First-principles data

compound & symmetry & system & functional & volume [Å³ per atom] & observed \\
\hline
Pt4Si3Ge & Pm & - & optB88-vdW & 16.1 & - \\
NbC & Pm-3m & - & SevenNet-0 (machine-learned potential) & 13.8 & NbC (Fm-3m): volume 11.16 Å³/atom (diffraction) \\
BaPt2Zn2 & I4/mmm & - & HSE & 21.2 & - \\
TiSiC₂ & R3m & - & WC & 11.8 & - \\
HfTiCN & R3m & at 7.5 GPa & OFR2 & 10.6 & - \\
MgTlO₆Br & P312 & - & MACE-MPA-0 (machine-learned potential) & 12.2 & - \\
InGaSe₂Te & Cm & -2.25% biaxial strain in the (001) plane & optPBE-vdW & 28.7 & - \\
W3P2N & R32 & - & PET-OMAD-S (machine-learned potential) & 12.9 & - \\
rocksalt InN & Fm-3m & +3% uniaxial strain along [110] & HSE & 12.7 & unstrained InN (P63mc): volume 15.39 Å³/atom (diffraction) \\
YMgAl & P-62m & - & LAK & 23.6 & - \\
In₃BP₃Sb & Amm2 & - & PET-MAD-S 1.6 (machine-learned potential) & 23.6 & - \\
ordered Mg₀.₇₅Cd₀.₂₅Te & P-43m & - & r²SCAN & 34.1 & - \\
B1 ZnO & - & -0.5% uniaxial strain along [111] & rigid-ion Morse (force field) & 9.0 & unstrained ZnO (P63mc): volume 11.80 Å³/atom (diffraction) \\
ordered AlP₀.₈Sb₀.₂ & R3m & - & GFN1-xTB (tight binding) & 22.0 & - \\
In₃BP₄ & Amm2 & - & PET-MAD-S 1.6 (machine-learned potential) & 21.8 & - \\
K₂ZnGeCl₆ & R3 & -1.5% biaxial strain in the (10-10) plane & r²SCAN & 31.4 & - \\